DFT results

* rock-salt strontium sulfide (space group Fm-3m): HSE06 cell parameter a 6.030 Å; vs observed: a = 6.019 Å (diffraction)
* alpha-zirconium: optB88-vdW cell parameter a 3.216 Å, c 5.156 Å; vs observed: a = 3.23, c = 5.133 Å (hcp, 298 K)
* beta-lithium aluminide: LAK cell parameter a 6.322 Å; vs observed: a = 6.36 Å
* scheelite zirconium germanate: rev-vdW-DF2 cell parameter a 4.892 Å, c 10.615 Å; vs observed: a = 4.87, c = 10.57 Å (scheelite type)